First-principles data

| Crystal | Space group | System | Theory | Computed band gap [eV] | experiment |
|---|---|---|---|---|---|
| LiBiO3 | R-3c | - | PBE | 0.55 | LiBiO3 (Pccn): optical gap 1.8 eV (diffuse reflectance) |
| orthorhombic tridymite (SiO2) | C222_1 | (1 1 0) face, film thickness 13.2 Å | HSE06@PBE | 3.50 | bulk SiO2 (quartz, P3121): band gap 9.0 eV (approximate) |
| Ga5AlN6 | P31m | - | PBE0@PBE | 4.23 | - |
| ordered Zr0.5Ti0.5O2 | Pc | - | r2SCAN | 3.28 | Zr0.5Ti0.5O2 (alloy, Pbcn): band gap 3.65 eV (diffuse reflectance at room temperature) |